Simulation summary

When ordered In0.4Ga0.6P0.8As0.2 (Imm2) is calculated with PET-OMat-S+D3(BJ) (machine-learned potential), the compression modulus is 70 GPa. We ran PET-OMat-S (machine-learned potential) on RuRhCo2Al4 intermetallic (Pmm2) and found that its compression modulus is 184 GPa. We ran GFN1-xTB (tight binding) on ordered GaP0.2As0.6Sb0.2 (Cm) and found that its compression modulus is 58 GPa. We ran MACE-MPA-0 (machine-learned potential) on the beryllium magnesium oxide BeMg2O3 (Imm2) and found that its compression modulus is 136 GPa. We ran MACE-MPA-0 (machine-learned potential) on Mo (Im-3m) and found that its compression modulus is 307 GPa. Experimentally, Mo (Im-3m) has a bulk modulus of 272.5 GPa (298 K, isothermal). When wurtzite AlN (P63mc) is calculated with DFT-PBEsol, the compression modulus is 201 GPa. Experimentally, AlN (P63mc) has a bulk modulus of 207.9 GPa (hexagonal). When Fe (Im-3m) (started as bcc) is calculated with SevenNet-l3i5 (machine-learned potential), the compression modulus is 103 GPa. As measured, Fe (Im-3m) has a bulk modulus of 168.3 GPa (bcc). When the cadmium vanadium oxide Cd2V2O7 (Fd-3m) is calculated with DFT-PBEsol, the compression modulus is 189 GPa. We ran DFT-PBE on HgZnSeTe (R3m) and found that its compression modulus is 44 GPa. We ran DFT (LDA) on the sodium antimonide Na3Sb (P63/mmc) (on the lattice of Na3As) and found that its compression modulus is 43 GPa. When fcc Ir (Fm-3m) is calculated with vdW-DF, the compression modulus is 310 GPa. Experiment gives it a bulk modulus of 360 GPa (fcc, 300 K, synchrotron powder XRD in diamond-anvil cell). We ran SevenNet-0 (machine-learned potential) on GeMg2O6Zr (R3) and found that its compression modulus is 139 GPa. We ran Tersoff (force field) on wurtzite Si0.5Ge0.5 (P63mc) and found that its compression modulus is 86 GPa. When the yttrium gallium aluminum nitride YGa2AlN4 (P-42m) is calculated with PET-MAD-S 1.6 (machine-learned potential), the compression modulus is 166 GPa. When AlAsFeN (P3m1) is calculated with PET-OMat-S (machine-learned potential) (remark: not the ground state), the compression modulus is 77 GPa. We ran DFT-PBE on antifluorite GeMg2 (Fm-3m) and found that its compression modulus is 50 GPa. Experiment gives it a bulk modulus of 54.6 GPa (single crystal, from measured single-crystal elastic constants). When Ga3P2Sb (P3m1) is calculated with DFT-PBE (remark: doubtful: the k-mesh, or the interpolation on it, may be too coarse), the compression modulus is 61 GPa. We ran DFT-PBEsol on Nb (Im-3m) and found that its compression modulus is 181 GPa. Experiment gives it a bulk modulus of 170.2 GPa (298 K, isothermal). We ran PBE+D3(BJ) on ordered In2S1.5Te1.5 (P2/m) and found that its compression modulus is 35 GPa. When the zirconium niobium carbide Zr3NbC4 (Pm-3m) is calculated with PET-OMat-S (machine-learned potential), the compression modulus is 231 GPa. When F2HfO2Sr (R3m) is calculated with SevenNet-l3i5 (machine-learned potential), the compression modulus is 120 GPa. When the tin lead silicide SnPbSi (Pm) is calculated with PET-MAD-S 1.6 (machine-learned potential), the compression modulus is 46 GPa. When S3Sb2 (R-3m) is calculated with PBE+D3(BJ), the compression modulus is 39 GPa. Measurements on S3Sb2 (Pnma) find a bulk modulus of 26.9 GPa. When wurtzite AlSb (P63mc) is calculated with r2SCAN+D3(BJ), the compression modulus is 58 GPa. In experiments on AlSb (4-coordinated, F-43m), the bulk modulus is 57.3 GPa.